Simulation summary

With DFT (LDA), we obtain for rhombohedral ordered Mg0.2Zn0.8S (space group R3m) a cell volume per atom of 19.3 Å³/atom.

Experiment gives HfSiO4 (I41/amd) a volume of 10.73 Å³/atom (diffraction). With PET-OMAD-S (machine-learned potential), we obtain for HfSiO4 (space group R-3m) a cell volume per atom of 9.2 Å³/atom.

With EAM (force field), we obtain for orthorhombic AgCoPdPt (space group Pmmm) a cell volume per atom of 14.2 Å³/atom.

With DFT-PBEsol, we obtain for orthorhombic ordered YRe2Si0.5Ge0.5C (space group Amm2) (-3.6% biaxial strain in the (001) plane) a cell volume per atom of 15.0 Å³/atom.

Calculations on WTa2N3 (space group P-6m2) with DFT-PBEsol yield a cell volume per atom of 10.5 Å³/atom.

Calculations on rhombohedral ordered HgSe0.5Te0.5 (space group R3m) (+1% uniaxial strain along [0001]) with Stillinger-Weber (force field) yield a cell volume per atom of 31.0 Å³/atom.

With DFT-PBEsol, we obtain for Cu3Te2 (space group P4mm) (+3% biaxial strain in the (001) plane) a cell volume per atom of 19.4 Å³/atom.

With DFT-PBEsol, we obtain for rhombohedral GaO4TlZn (space group R3m) a cell volume per atom of 12.3 Å³/atom.

With MACE-MPA-0 (machine-learned potential), we obtain for LiNbP3O10H (space group C2) a cell volume per atom of 16.8 Å³/atom.

With DFT (r2SCAN), we obtain for tetragonal CsF6Rb2Sc (space group I4/m) (-2.4% biaxial strain in the (110) plane) a cell volume per atom of 20.0 Å³/atom.

With GFN1-xTB (tight binding), we obtain for hexagonal NbS4W (space group P-6m2) (+1% biaxial strain in the (0001) plane) a cell volume per atom of 17.1 Å³/atom.

With PET-OMAD-S (machine-learned potential), we obtain for In2AlAs3 (space group P3m1) a cell volume per atom of 26.4 Å³/atom.

With MACE-MPA-0 (machine-learned potential), we obtain for tetragonal HfNbO8Zr2 (space group P-4m2) a cell volume per atom of 11.4 Å³/atom.

With r2SCAN+D3(BJ), we obtain for trigonal MoNbS3Se (space group P3m1) (at 2 GPa) a cell volume per atom of 18.6 Å³/atom.

As measured, Ni3O6Te (R3) has a volume of 10.34 Å³/atom (diffraction). Calculations on rhombohedral Ni3O6Te (space group R3) with PBE+U yield a cell volume per atom of 10.7 Å³/atom.

With optB88-vdW, we obtain for trigonal AgBr2In (space group P-3m1) (+4.5% biaxial strain in the (0001) plane) a cell volume per atom of 30.1 Å³/atom.